## PbSSeSn (No. 160), (11-20)-oriented surface, 6.4 Å thick
LDA results
ionisation energy: 4.80 eV

## niobium tungsten molybdenum sulfide Nb2WMoS8 (No. 8), ultrathin sheet, 2 ML
PBE+D3(BJ) results
work function Φ: 5.98 eV

## copper zinc aluminum selenide CuZn2AlSe4 (No. 121), Cd_Al, 1-in-4 replacement
PBEsol+D3(BJ) results
remark: doubtful
total spin magnetic moment of the cell: 0.070 Bohr magnetons
largest local magnetic moment (spin contribution): 0.013 Bohr magnetons

## α-AlLiO2, Ge_Al, +1% equibiaxial strain in (0001) ∥ cubic {111}, replacing 1 in every 13
PBEsol+D3(BJ) results
total spin magnetic moment of the cell: 1 Bohr magnetons
largest local magnetic moment (spin contribution): 0.272 Bohr magnetons

## cadmium magnesium oxide CdMg2O3 (No. 119)
HSE06 results
calculated largest spacing between adjacent energy levels near the Fermi level: 2.935 eV
calculated HOMO-LUMO energy gap ΔE_HL: 2.935 eV

## SiC3 (P-4m2)
PET-OMat-S (machine-learned potential) results
cell volume per atom: 8.1 Å³/atom

## AuC2KN2 (No. 148), Ba_K (site 1 of 2), 1-in-6 replacement
PBEsol results
remark: doubtful: it includes the strain energy of another functional's geometry
substitution energy E_sub: -0.73 eV

## AlAs3Ga4P2 (No. 160), (11-20)-oriented surface, 5.9 Å thick
LDA results
E_vac − E_CBM: 5.20 eV

## Co3NiCu intermetallic (No. 44)
EAM (force field) results
cell volume per atom: 11.2 Å³/atom

## hafnium titanium silicide HfTiSi4 (No. 22)
PBEsol results
lattice parameter along the a axis: 4.891 Å
unit-cell parameter b: 8.376 Å
lattice parameter c: 8.683 Å
crystal density: 6.325 g cm⁻³
mean distance to the closest neighbouring atom: 2.574 Å
shortest interatomic distance: 2.559 Å

## palladium nickel silicide PdNiSi (No. 157)
PBE results
DOS near E_F (about ±0.4 eV): 0.260 states/eV per atom

## zinc-blende InP
PBEsol results
lattice parameter along the a axis: 5.878 Å
crystal density: 4.768 g cm⁻³
mean distance to the closest neighbouring atom: 2.545 Å
shortest interatomic distance: 2.545 Å
expt.: a = 5.869 Å (sphalerite, 291.15 K), density = 4787 kg/m³, or 4.787 g/cm³ (cubic -43m)

## TiNbCo4 intermetallic (No. 216), Ni_Co, 1-in-16 replacement
LDA results
substitution energy E_sub: 0.05 eV

## CCaO3 (No. 62)
MACE-MPA-0 (machine-learned potential) results
cell volume per atom: 12.8 Å³/atom
expt.: volume = 11.35 Å³/atom (diffraction)

## AsIn2Sb (No. 156), (11-20)-oriented surface, 8.9 Å thick
rSCAN results
ionisation energy: 5.18 eV

## Hf3ZrS8 (P-3m1), sheet, 1 layer
GLLB-SC results
hole effective mass (harmonic mean over directions): 0.301 m₀